* Zr2Ta2WC5 (C2/m): PET-MAD-S 1.6 (machine-learned potential) E$_{form}$ -0.70 eV/atom
* tetragonal LaPdZnGa$_2$ (100) surface (I$\bar{4}$m2), d$_{slab}$ = 6.5 Å: GGA-PBEsol theoretical bandgap energy 0.00 eV
* monoclinic TaWS$_2$Se$_2$ (Cm), isolated sheet, number of layers: 3: rVV10 DOS near E$_F$ (about ±0.2 eV) 0.520 states/eV per atom
* tetragonal SrZn$_2$Ge$_2$ (100) surface (P4/nmm), d$_{slab}$ = 4.3 Å: DFT-LDA (remark: doubtful) DOS near E$_F$ (about ±0.2 eV) 0.551 states/eV per atom
* tetragonal Ti$_2$Ta$_5$ (I4/mmm), neutral v$_{Ta}$ center (next to 8 Ta), 35-atom simulation cell: vdW-DF2 DOS near E$_F$ (about ±0.4 eV) 1.454 states/eV per atom
* Hf2ZrNi4Sb4 (I-42m), neutral Ni vacancy, 33-atom cell, from the pure elements: GGA-PBEsol E$_{form}$ 1.43 eV
* hexagonal PdSn (11$\bar{2}$0) surface (P6$_3$/mmc), d$_{slab}$ = 8.1 Å: r2SCAN+SOC theoretical bandgap energy 0.00 eV [experiment: bulk PdSn (B31, Pnma): band gap = 0 eV (a metal, no gap)]
* monoclinic Ge$_3$Si$_3$N$_8$ (Cc), neutral v$_{N}$ center (site 6 of 8), 28-atom simulation cell: DFT-LDA total magnetic moment per cell 1 μB, highest spin moment of any atom 0.158 μB
* tetragonal Sc$_4$TiN$_5$ (110) surface (I4/mmm), d$_{slab}$ = 6.6 Å: optB88-vdW electron work function 2.94 eV
* CrCo2 (Cmcm), (001) surface, 7.8 Å film: r²SCAN (remark: doubtful) electron work function 4.97 eV
* InS (Pnnm), Ir substituting for S, 1 in 16: WC theoretical maximum bandgap in the neighbourhood of the Fermi energy 0.882 eV, theoretical E$_{gap}$ (HOMO-LUMO) 0.000 eV [experiment: undoped InS (Pnnm): band gap = 1.9 eV (single crystal, 300 K, optical measurements)]
* trigonal CaZnIn (P31m), neutral v$_{In}$ center (next to 6 Ca and 3 Zn), 27-atom simulation cell: HSE DOS near E$_F$ (about ±0.4 eV) 0.441 states/eV per atom
* trigonal ZrSnPtS$_6$ (P3m1), In$_{Zr}$ center, 1/4 substitution: rVV10 substitution energy 4.36 eV
* trigonal ZrTaNb$_4$N$_6$ (P3m1): HSE DOS near E$_F$ (about ±0.4 eV) 0.173 states/eV per atom
* Rh3Pt (Pm-3m), Ag substituting for Rh, 1 in 24: r²SCAN substitution energy 0.79 eV
* LaPtGa3 (I4mm): GGA-PBEsol theoretical bandgap energy 0.00 eV
* orthorhombic SrTcO$_3$ (Imma), neutral v$_{O}$ center (5-fold site), 30-atom simulation cell: HSE12s DOS near E$_F$ (about ±0.4 eV) 0.322 states/eV per atom
* Cu2CdSiS4 (Pmn21): HSE12s theoretical bandgap energy 2.58 eV [experiment: optical gap = 2.52 eV (at an unstated temperature, by diffuse reflectance spectroscopy)]
* monoclinic Mo$_3$VS$_7$Te (Pm), Sb$_{S}$ center (site 7 of 7), 1/14 substitution: SG4 DOS near E$_F$ (about ±0.4 eV) 0.366 states/eV per atom
* Ta2C (Pnma): PET-OMat-S (machine-learned potential) E$_{form}$ -0.62 eV/atom [experiment: Ta2C (P-3m1): formation enthalpy = -197.5 kJ/mol, or -0.6823 eV/atom (298 K)]
* monoclinic BaCa$_3$Zn$_2$N$_2$Sb$_2$ (Pm): HSE E$_{form}$ -0.81 eV/atom
* Mn4CoNi3 (Fmm2): BLYP (remark: not the ground state; doubtful) DOS near E$_F$ (about ±0.4 eV) 1.442 states/eV per atom
* SnGe2Si3N8 (R3m), Bi substituting for Ge (4-fold site), 1 in 4: r²SCAN a-axis lattice constant 5.804 Å, c lattice constant 14.48 Å, ⟨d⟩ from the doped site to its 4 NNs 2.150 Å, volume change per atom 4.941 %
* SnGe4SSe4 (R3m): HSE theoretical maximum bandgap in the neighbourhood of the Fermi energy 0.634 eV, theoretical E$_{gap}$ (HOMO-LUMO) 0.634 eV
* tetragonal Cs$_2$MoOCl$_5$ (I4mm): MACE-MPA-0 (machine-learned potential) VRH shear modulus G 3.07 GPa, E$_{Hill}$ 8.16 GPa, elastic tensor component C$_{11}$ 7.99 GPa, elastic tensor component C$_{12}$ 4.96 GPa, elastic tensor component C$_{13}$ 9.36 GPa, elastic tensor component C$_{33}$ 27.43 GPa
* Pb5SSe3Te (Cm), neutral Pb vacancy (next to 2 S, 3 Se and 1 Te), 30-atom cell: r²SCAN mean outward NN displacement Δr around the defect 0.111 Å, largest displacement magnitude among host-lattice atoms 0.355 Å
* triclinic Cd$_2$CuP$_2$O$_8$ (001) surface (P$\bar{1}$), d$_{slab}$ = 6.5 Å: rVV10+U+SOC ionisation energy 7.13 eV
* triclinic Cs$_4$FeO$_3$ (P$\bar{1}$), Al$_{Fe}$ center, 1/4 substitution: HSE (remark: doubtful: two programs disagree under PBEsol) total magnetic moment per cell 13 μB
* Ta3B4 (Immm): HISS DOS near E$_F$ (about ±0.4 eV) 0.215 states/eV per atom
* Ba4CaTe5 (R-3m), (11-20) surface, 7.2 Å film: PET-OMat-S (machine-learned potential) surface energy γ 0.51 J m-2
* monoclinic Bi$_2$InS$_4$I (010) surface (C2/m), d$_{slab}$ = 3.9 Å: MACE-MPA-0 (machine-learned potential) surface energy γ 0.13 J m-2
* tetragonal Nb$_4$NiAs (P4/mcc): OFR2 DOS near E$_F$ (about ±0.4 eV) 0.867 states/eV per atom